| Formula | Space group | System | Functional | Remark | Result | measured |
|---|---|---|---|---|---|---|
| zincblende GaN | F-43m | - | LAK | - | atomic volume 11.8 A^3/atom | GaN (P63mc): volume = 11.52 Å³/atom (diffraction) |
| wurtzite SnC | P63mc | - | optB88-vdW | - | computed electronic band gap 0.64 eV | - |
| Ni2LiAg3H4 | Amm2 | - | PET-OMat-S (machine-learned potential) | without LO-TO splitting | maximum zone-center phonon frequency (no LO-TO splitting) 1592 cm-1 | - |
| GaAlNSb | P3m1 | - | GGA-PBE | - | theoretical density 5.084 g/cm3; mean NN distance 2.123 angstrom; lattice parameter a 3.176 angstrom; lattice parameter c 8.694 angstrom; mean Sb-site bond distance (CN = 4) 3.064 angstrom | - |
| TiSi2O6 | C2 | - | GGA-PBEsol | - | computed electronic band gap 4.13 eV | - |
| GeSe | - | ultrathin sheet, both in-plane lattice constants changed by +3% | r2SCAN+rVV10 | - | E_vac − E_CBM 3.62 eV | - |
| Ru2GeSi | P21 | +1.5% isotropic strain within the (001) plane | GGA-PBEsol | - | lattice parameter a 4.825 angstrom; cell parameter along the b axis 4.833 angstrom; lattice parameter c 4.693 angstrom; theoretical density 9.191 g/cm3; mean NN distance 2.413 angstrom; minimum distance from Ge to its nearest neighbors 2.435 angstrom | - |
| Al3As2Sb | I-4m2 | - | AM05 | - | lowest ω_opt(Γ) (< 0 if imaginary) 69.24 cm-1 | - |
| Cu3Sn | P-6m2 | - | DFT-LDA | - | computed electronic band gap 0.00 eV | Cu3Sn (phase not stated): band gap = 0 eV (a metal, no gap) |
| WTi3Si2Ge2 | Pm | - | AM05 | - | computed electronic band gap 0.00 eV | - |
| GdAg2Zn9 | P63/mmc | - | PBE+U | - | lattice parameter a 5.262 angstrom; lattice parameter c 16.60 angstrom | - |
| ZrSi3O8 | P-4m2 | - | GGA-PBEsol | - | lattice parameter a 5.477 angstrom; lattice parameter c 8.004 angstrom; theoretical density 2.099 g/cm3; mean NN distance 1.645 angstrom; minimum distance from O to its nearest neighbors 1.614 angstrom; d_max from O to its first coordination shell 1.628 angstrom | - |
| HgZnSe2 | P3m1 | -2% strain applied along the [0001] axis | SevenNet-l3i5 (machine-learned potential) | - | energy relative to the unstrained structure 2.355 meV per atom; stress along the uniaxial loading direction (positive for tension) -1.368 GPa | - |
| Au6CSi2 | P-62m | under an applied pressure of 8 GPa | PBE+D3 | - | computed electronic band gap 0.00 eV | - |
| cubic double perovskite Sr2AlSbO6 | - | +2.25% strain applied along the [110] axis | GGA-PBE | - | CBM effective mass 0.27 m₀ | - |
| AlBCSe | P3m1 | - | rev-vdW-DF2 | - | atomic volume 12.6 A^3/atom | - |